Calculated properties

compound	symmetry	system	method	remark	result	experimental value
rhombohedral KTlO$_2$ (11$\bar{2}$0)	R$\bar{3}$m	5.2 Å film	HSE	-	CBM depth below vacuum 2.52 eV	-
trigonal SnPt$_3$S$_4$Se$_4$	P3m1	-	HSE06+D3(BJ)	-	calculated widest band gap in the vicinity of the Fermi level 0.383 eV; calculated energy gap between occupied and unoccupied states 0.383 eV	-
rhombohedral CoOsF$_6$	R$\bar{3}$	Cr$_\text{Co}$, 1 in 4	r2SCAN+rVV10	-	net spin magnetic moment per cell 19 μ_B; maximum atom-resolved spin moment 2.700 μ_B	-
trigonal Ti$_3$Co$_2$Cu (10$\bar{1}$0)	P$\bar{3}$m1	3.6 Å film	BEEF-vdW	-	magnetic moment per atom 0.00 Bohr magnetons per atom	-
tetragonal BaMg$_2$Bi$_2$	I4/mmm	-	HSE	-	volume 32.4 Å3/atom	BaMg2Bi2 (P-3m1): volume = 33.63 Å³/atom (diffraction)
triclinic ordered AgSn$_{1.5}$Ge$_{0.5}$Te$_3$	P$\bar{1}$	neutral Ge$_\text{Te}$ (next to 2 Ag, 1 Ge and 3 Sn), 36-atom cell, from the pure elements	GGA-PBEsol	-	energy of formation 1.19 eV	-
ilmenite-type zinc metasilicate	-	Ta$_\text{Zn}$, 1 in 8	AM05	-	calculated widest band gap in the vicinity of the Fermi level 3.144 eV; calculated energy gap between occupied and unoccupied states 0.000 eV	-
monoclinic Pd$_5$Ag$_7$ (100)	C2/m	12.9 Å film	WC	-	E$_{vac}$ − E$_F$ 4.92 eV	-
PtB	P-3m1	(11-20) surface, 9.2 Å film	HSE	-	calculated band gap E$_g$ 0.00 eV	-
cubic SrCu$_7$O$_{12}$	Im$\bar{3}$	-	HSEsol	-	electronic density of states near the Fermi level (within about 0.4 eV) 0.212 states/eV per atom	-
monoclinic Y$_3$Cu$_4$Si$_2$ (110)	C2/m	7.6 Å film	r²SCAN	-	E$_{surf}$ 1.71 J m-2	-
Ti2MnFe	Fm-3m	(110) surface, 8.3 Å film	BEEF-vdW	doubtful	E$_{vac}$ − E$_F$ 4.62 eV	-